Computed values

| Formula | Symmetry | Case | Method | Remark | Atomic volume [A^3/atom] | experiment |
|---|---|---|---|---|---|---|
| Cu2Pt3Rh2 | #160 | - | r²SCAN | - | 14 | - |
| SnPb4Se2Te3 | #107 | - | PBEsol | - | 31 | - |
| HfRuSi | P-62m | - | PBEsol | - | 15 | - |
| Sr2TeCl2 | P-3m1 | - | r²SCAN+rVV10 | - | 32 | - |
| PbTe | #194 | started as NiAs type | r²SCAN | - | 35 | PbTe (Fm-3m): volume = 33.90 Å³/atom (diffraction) |
| Fe2PtNiN | P4/mmm | at 5 GPa | rVV10 | - | 11 | - |
| GaBaP2O8 | #12 | - | PBEsol | - | 13 | - |
| Ta2Ir5RuC4 | I4/mmm | - | HSE06 | - | 12 | - |
| BiAlO3 | #12 | +2% biaxial strain in the (001) plane | AM05 | - | 13 | - |
| C6H4F4Br2As2 | P-1 | - | r²SCAN+D3(BJ) | - | 16 | - |
| Zn2Hg3S2Te3 | #44 | - | PET-MAD-S 1.6 (machine-learned potential) | - | 28 | - |
| 2H-ScCuO2 | P63/mmc | - | r²SCAN | - | 13 | volume = 12.79 Å³/atom (250 K, diffraction) |
| InMgRbTe2 | #67 | - | AM05 | - | 41 | - |
| Ta2RhIrBa2F2 | #115 | - | PBEsol | - | 25 | - |
| TiZrTe4 | #10 | -2% uniaxial strain along [001] | r²SCAN+D3(BJ) | - | 28 | - |
| CuPt5Co4 | #123 | +1% biaxial strain in the (001) plane | PBEsol | - | 13 | - |
| TiCaF6 | #225 | -1% biaxial strain in the (001) plane | PBEsol | - | 17 | unstrained TiCaF6 (R-3m): volume = 16.99 Å³/atom (diffraction) |
| C4H4N6S2 | #15 | - | rVV10 | - | 11 | volume = 11.82 Å³/atom (293 K, diffraction) |
| C54 TiGe2 | #70 | - | PET-OMat-S (machine-learned potential) | - | 16 | volume = 15.97 Å³/atom (diffraction) |
| Xe | #69 | - | HSE06+D3 | - | 79 | - |
| Fe2RuCr | #123 | +1.6% uniaxial strain along [110] | PBEsol | doubtful | 11 | - |
| CrFCl2 | #71 | -1% biaxial strain in the (001) plane | vdW-DF-C09 | - | 17 | - |
| orthorhombic MgSiN2 | #33 | at 4 GPa | PBEsol | - | 10 | - |
| C20H18 | #5 | - | rVV10 | - | 9 | volume = 9.16 Å³/atom (130 K, diffraction) |
| Nb2TiPtS8 | #156 | at 3 GPa | r²SCAN+D3(BJ) | - | 18 | - |
| NbSeBr2 | C2 | - | r²SCAN+D3(BJ) | - | 27 | - |
| RuBaGeO6 | #149 | - | PBEsol | - | 14 | - |
| BiTlCs2Cl6 | #225 | - | rSCAN | - | 37 | - |
| Nb3B2 | P4/mbm | - | r²SCAN | - | 13 | - |
| VHfSb | #139 | -0.5% biaxial strain in the (110) plane | PBEsol | - | 19 | - |
| Hf2ScAs | #63 | - | OFR2 | - | 20 | - |
| RuScSr2O6 | #2 | - | PBEsol | - | 13 | - |